DFT results

When La3RuSn (Pm-3m) (under an applied pressure of 4 GPa) is calculated with r²SCAN, the lattice constant a is 5.321 Å, the density is 7.015 g/cm³, the mean distance to the nearest neighbour is 2.881 Å, the shortest distance from Ru to its first shell of neighbours is 2.661 Å, the longest distance from Ru to its first shell of neighbours is 2.661 Å and the change in volume is -5.993 %.

We ran r²SCAN on Cu3AsS4 (P-43m) (+1% equibiaxial strain in (111)) and found that its lattice constant a is 5.280 Å, its density is 4.443 g/cm³, its mean distance to the nearest neighbour is 2.276 Å, its shortest distance from S to its first shell of neighbours is 2.273 Å, its longest distance from S to its first shell of neighbours is 2.314 Å and its strain normal to the (111) plane is -0.760 %. In experiments on unstrained Cu3AsS4 (enargite, Pmn21), the density is 4.47 g/cm³.

We ran r2SCAN+D3(BJ) on NbPt2SSe5 (P3m1) and found that its lattice constant a is 3.616 Å, its lattice constant c is 17.04 Å, its density is 7.835 g/cm³, its mean distance to the nearest neighbour is 2.517 Å, its shortest distance from S to its first shell of neighbours is 2.414 Å and its longest distance from S to its first shell of neighbours is 2.414 Å.

We ran r²SCAN on Ge2Sb2Se5 (Cm) and found that its lattice constant a is 12.74 Å, its lattice constant b is 5.707 Å, its lattice constant c is 8.977 Å, its density is 5.419 g/cm³, its mean distance to the nearest neighbour is 2.621 Å and its β of the conventional cell is 132.6 °.

When W3S2Se2Te2 (P3m1) (under an applied pressure of 1 GPa) is calculated with HSE06+D3, the lattice constant a is 3.285 Å, the lattice constant c is 20.04 Å, the density is 9.124 g/cm³, the mean distance to the nearest neighbour is 2.505 Å, the shortest distance from W to its first shell of neighbours is 2.405 Å and the longest distance from W to its first shell of neighbours is 2.687 Å.

We ran HSE06+D3 on C4H3N3 (Pc) (uniaxial [001] strain of +3%) and found that its lattice constant a is 5.611 Å, its lattice constant b is 3.787 Å, its lattice constant c is 10.45 Å, its density is 1.407 g/cm³, its mean distance to the nearest neighbour is 1.136 Å and its shortest distance from H to its first shell of neighbours is 1.024 Å. Experiment gives C4H3N3 (Pc) a = 5.723, b = 3.696, c = 10.244 Å (158 K, on the paper's own axes).

We ran r2SCAN+rVV10 on H4CuO2F2 (C2/m) and found that its lattice constant a is 6.339 Å, its lattice constant b is 7.299 Å, its lattice constant c is 3.209 Å, its density is 3.200 g/cm³, its mean distance to the nearest neighbour is 1.230 Å and its β of the conventional cell is 105.9 °. Experiment gives H4CuO2F2 (C2/m) b = 7.397, c = 3.301 Å (single crystal, single-crystal X-ray diffraction, on the paper's own axes) and a density of 2.93 g/cm³ (monoclinic, 298 K).

We ran HSE06 on Sr2CoNbO6 (Fm-3m) and found that its lattice constant a is 7.746 Å, its density is 6.046 g/cm³ and its mean distance to the nearest neighbour is 2.081 Å.

When Y2Ni4AlSi3 (P-4m2) (-0.8% biaxial strain in the (001) plane) is calculated with r²SCAN, the lattice constant a is 3.917 Å, the lattice constant c is 9.680 Å, the density is 5.856 g/cm³, the mean distance to the nearest neighbour is 2.449 Å, the shortest distance from Ni to its first shell of neighbours is 2.290 Å and the longest distance from Ni to its first shell of neighbours is 2.363 Å.

We ran r2SCAN+D3(BJ) on orthorhombic SiSe2 (+1.5% equibiaxial strain in (001)) and found that its lattice constant a is 6.033 Å, its lattice constant b is 9.813 Å, its lattice constant c is 5.836 Å, its density is 3.576 g/cm³, its mean distance to the nearest neighbour is 2.281 Å and its shortest distance from Si to its first shell of neighbours is 2.281 Å. In experiments on SiSe2 (Ibam), a = 5.76, b = 6.03, c = 9.76 Å (diffraction, on the paper's own axes). In experiments on unstrained SiSe2 (Ibam), the density is 3.65 g/cm³.

We ran r²SCAN on Ti2Mo2CN (Imm2) and found that its lattice constant a is 4.179 Å, its lattice constant b is 4.271 Å, its lattice constant c is 8.502 Å, its density is 6.864 g/cm³, its mean distance to the nearest neighbour is 2.035 Å and its shortest distance from Ti to its first shell of neighbours is 2.006 Å.

When Mo2VPtSe8 (P2/m) (under an applied pressure of 2 GPa) is calculated with r2SCAN+rVV10, the lattice constant a is 6.072 Å, the lattice constant b is 3.429 Å, the lattice constant c is 11.64 Å, the density is 7.328 g/cm³, the mean distance to the nearest neighbour is 2.508 Å and the mean distance from the V site to its 6 nearest neighbours is 2.502 Å.

When TiAu2 (I4/mmm) is calculated with PBEsol, the lattice constant a is 3.413 Å, the lattice constant c is 8.457 Å, the density is 14.89 g/cm³, the mean distance to the nearest neighbour is 2.788 Å, the shortest distance from Au to its first shell of neighbours is 2.788 Å and the longest distance from Au to its first shell of neighbours is 2.833 Å. When TiAu2 (I4/mmm) is measured, a = 3.419, c = 8.514 Å (C11b).

We ran PBEsol on TaWCo6 (Pmm2) (-2% equibiaxial strain in (001)) and found that its lattice constant a is 3.974 Å, its lattice constant b is 4.980 Å, its lattice constant c is 4.520 Å, its density is 13.34 g/cm³, its mean distance to the nearest neighbour is 2.439 Å and its shortest distance from W to its first shell of neighbours is 2.492 Å.

When MgCd2Hg2Te5 (C2/m) is calculated with r²SCAN, the lattice constant a is 14.26 Å, the lattice constant b is 4.246 Å, the lattice constant c is 10.51 Å, the density is 7.598 g/cm³, the mean distance to the nearest neighbour is 2.983 Å and the β of the conventional cell is 117.7 °.

We ran PBEsol on KLaS2 (R-3m) and found that its lattice constant a is 4.243 Å, its lattice constant c is 21.68 Å, its density is 3.568 g/cm³ and its mean distance to the nearest neighbour is 2.966 Å. Experimentally, it has a = 4.265, c = 21.929 Å (300 K, diffraction).

We ran r²SCAN on GaB4P5 (R3m) (-1% biaxial strain in the (0001) plane) and found that its lattice constant a is 3.286 Å, its lattice constant c is 41.53 Å, its density is 3.436 g/cm³, its mean distance to the nearest neighbour is 1.991 Å, its shortest distance from P to its first shell of neighbours is 1.957 Å and its longest distance from P to its first shell of neighbours is 2.002 Å.

When Bi4Ge3O12 (I4/mmm) (uniaxial [110] strain of +3%) is calculated with r2SCAN+D3(BJ), the lattice constant a is 3.761 Å, the lattice constant c is 32.10 Å, the density is 9.115 g/cm³, the mean distance to the nearest neighbour is 2.003 Å, the shortest distance from O to its first shell of neighbours is 1.743 Å and the longest distance from O to its first shell of neighbours is 2.280 Å. Measurements on unstrained Bi4Ge3O12 (phase not stated) find a density of 7.13 g/cm³ (cubic).

We ran r²SCAN on In2O3 (C2/m) and found that its lattice constant a is 13.70 Å, its lattice constant b is 3.310 Å, its lattice constant c is 8.317 Å, its density is 7.486 g/cm³, its mean distance to the nearest neighbour is 2.139 Å and its β of the conventional cell is 101.5 °. In experiments on In2O3 (bixbyite, Ia-3), the density is 7.12 g/cm³ (theoretical density from X-ray cell).

When Zr4BN3 (Pm-3m) (under an applied pressure of 8 GPa) is calculated with r²SCAN, the lattice constant a is 4.607 Å, the density is 7.096 g/cm³, the mean distance to the nearest neighbour is 2.303 Å, the shortest distance from N to its first shell of neighbours is 2.303 Å, the longest distance from N to its first shell of neighbours is 2.303 Å and the change in volume is -3.152 %.

When C22H14 (P-1) (under an applied pressure of 0.5 GPa) is calculated with HSE06+D3 (remark: doubtful: two programs disagree under rVV10), the lattice constant a is 6.100 Å. Experiment gives C22H14 (P-1) a = 6.266, b = 7.775, c = 14.53 Å (single crystal, 300 K, single-crystal XRD, on the paper's own axes).

When CdB2GeO6 (R-3) is calculated with r²SCAN, the lattice constant a is 4.707 Å, the lattice constant c is 15.24 Å, the density is 5.158 g/cm³ and the mean distance to the nearest neighbour is 1.524 Å.

When La2Pt2SiGe3 (Amm2) (uniaxial [001] strain of -3%) is calculated with r²SCAN, the lattice constant a is 4.429 Å, the lattice constant b is 4.477 Å, the lattice constant c is 16.65 Å, the density is 9.193 g/cm³, the mean distance to the nearest neighbour is 2.639 Å and the shortest distance from Pt to its first shell of neighbours is 2.354 Å.

When Pd8Ni3Pt (P1) (+1.6% uniaxial strain along [100]) is calculated with PBEsol, the lattice constant a is 5.301 Å, the lattice constant b is 5.386 Å, the lattice constant c is 6.822 Å, the density is 12.26 g/cm³, the mean distance to the nearest neighbour is 2.593 Å and the shortest distance from Pt to its first shell of neighbours is 2.570 Å.